Simulation summary

MgRhGa (space group Pnma)
functional: r2SCAN meta-GGA
V/N: 16.1 Å^3/atom

zinc-doped AlSb with a dopant concentration of 10^17.5 cm⁻³, annealed at 400 °C after growth at 400 °C, an anion share of 0.66 and a hydrogen partial pressure of 10^−1 bar
functional: VASP (PBEsol with hybrid band edges)
log10 of the p-type carrier density in 1/cm³: 17.43
log₁₀(compensating charge density/cm⁻³): 13.03
dopant supersaturation: -0.328 eV

ilmenite-type SnTiO3 (space group R-3, #148), Al atom occupying a Ti lattice site
functional: the study of a defect (r2SCAN+rVV10, against HSE06's band edges)
defect formation energy (DFE) with EF at the center of the band gap, under defect-favoring growth conditions: 0.01 eV

InCdHgZr (space group Pmmm, #47)
functional: GGA-PBE
V/N: 21.8 Å^3/atom

Hf3N4 (space group C2/m)
functional: r2SCAN meta-GGA
Debye velocity vD: 3.85 km s⁻¹
maximum sound velocity over all directions: 6.67 km s⁻¹
slowest speed of sound in any crystal direction: 3.03 km s⁻¹
characteristic acoustic impedance of the polycrystalline material: 63.8 MRayl
κ_min (Cahill, 300 K): 1.11 W/m-K

stack of Au3Ni on rhenium on osmium (0001) at 190 °C under a strain of −2%
functional: RPBE harmonic vibrations
atop M–CO stretch frequency: 445 cm^-1
C–O stretching wavenumber of CO adsorbed at a top site: 2032 cm^-1

hexagonal K2SiF6 (space group P63mc)
functional: r2SCAN meta-GGA
total magnetic moment per atom: 0.00 Bohr magnetons per atom

Nb2BaO3N (space group Pmm2, #25)
functional: r2SCAN meta-GGA
V/N: 14.7 Å^3/atom

Si: the Si(001) surface with 1 Ge and 3 H added, structure e39394
functional: our DFT code (PBEsol)
energy relative to the starting structure: -0.29 eV

Al2Th (space group P6/mmm, #191)
functional: r2SCAN+rVV10
formation energy: -0.49 eV per atom
experiment: formation enthalpy -140 kJ/mol (298 K, direct synthesis calorimetry)

MoTe2 with Nb impurities at 10^18.5 cm⁻³, grown at 800 °C under conditions corresponding to 0.3 on a scale from anion-poor (0) to anion-rich (1)
functional: VASP (PBEsol)
remark: in holes, at the solubility limit
common logarithm of the doping limit per cubic centimetre: 21.20

AlAcN2 (space group I-42d, #122)
functional: r2SCAN+rVV10
calculated band gap Eg: 2.49 eV